DFT results

CuInO (Cmme, orthorhombic) by PBEsol+U (remark: doubtful) → density of states within about 0.2 eV of the Fermi level 0.049 states/eV per atom
tungsten(VI) oxide (P4/nmm, tetragonal) by PET-OMAD-S (machine-learned potential) → volume 13.9 Å³/atom; vs observed: volume 13.83 Å³/atom (diffraction)
IrCu2Al3 (Fmm2), at 1.5 GPa by DFT-r2SCAN → longest distance from Cu to its first shell of neighbours 2.730 Å, change in volume -0.945 %
ZrSiTe (P4/nmm) by PET-MAD-S 1.6 (machine-learned potential) (remark: doubtful: it relaxed to a cell whose proportions differ from the given one's by over 8%) → bulk modulus 33 GPa; vs observed: bulk modulus 40.9 GPa (single crystal, high-pressure single-crystal X-ray diffraction)
rhombohedral Ba2BiO6Sb by DFT-HSE06 → theoretical band gap 2.81 eV
Al2GaN4Sc (P4mm, tetragonal), under uniaxial strain of -3% in the [100] direction, other dimensions fixed by DFT-PBE (remark: doubtful) → mean electronic relative permittivity 9.639, long-wavelength refractive index (mean over directions) 3.105
CaMg14Nb (P-6m2) by DFT-PBEsol → density of states within about 0.4 eV of the Fermi level 0.616 states/eV per atom
Ba4Fe6O16Re (C2, monoclinic) by PBE+U → largest spin moment on one atom 4.190 μB